Calculated properties

| Compound | Space group | Functional | Result | observed |
|---|---|---|---|---|
| Gd<sub>3</sub>ZrAs<sub>4</sub> | Pm-3m, no. 221 | DFT (r2SCAN) | volume per atom 23.9 A^3/atom | - |
| KCaAs | F-43m, no. 216 | r2SCAN+rVV10 | computed E<sub>g</sub> (direct) 2.60 eV | - |
| KTaF<sub>6</sub> | P6<sub>3</sub>/mmc, no. 194 | DFT (r2SCAN) | volume per atom 23.5 A^3/atom | - |
| Tl<sub>2</sub>Cu<sub>2</sub>PdO<sub>4</sub> | I4/mmm, no. 139 | r2SCAN+rVV10 | ΔH<sub>f</sub> -0.60 eV/atom | - |
| TlAg<sub>3</sub>O<sub>3</sub> | R-3c, no. 167 | DFT (r2SCAN) | volume per atom 16.6 A^3/atom | - |
| delafossite AgFeO<sub>2</sub> | R-3m, no. 166 | r2SCAN+U | computed E<sub>g</sub> (direct) 1.54 eV | optical gap 1.82 eV (3-layer polytype, powder, diffuse reflectance) |
| Li2Fe3VO8 | Amm2 | hybrid DFT (HSE06) | volume per atom 10.6 A^3/atom | - |
| Cs<sub>2</sub>HgF<sub>4</sub> | I4/mmm, no. 139 | hybrid DFT (HSE06) | computed bandgap energy 3.80 eV | - |
| ScHfZrCl<sub>7</sub> | C2, no. 5 | r2SCAN+rVV10 | crystal density 3.86 g/cm3; energy relative to the most stable decomposition products 22 meV atom⁻¹; crystal binding energy relative to isolated atoms 4.77 eV/atom | - |
| ZnW<sub>2</sub>O<sub>6</sub> | P4<sub>2</sub>/mnm, no. 136 | DFT (r2SCAN) | modulus of rigidity 110 GPa; modulus of elasticity 284 GPa | - |
| TiNF | Imma | r2SCAN+rVV10 | crystal density 3.62 g/cm3; energy relative to the most stable decomposition products 175 meV atom⁻¹; crystal binding energy relative to isolated atoms 5.93 eV/atom | - |
| Ag2RuSbO6 | Pm | DFT (r2SCAN) | crystal density 6.70 g/cm3; energy relative to the most stable decomposition products 20 meV atom⁻¹; crystal binding energy relative to isolated atoms 4.12 eV/atom | - |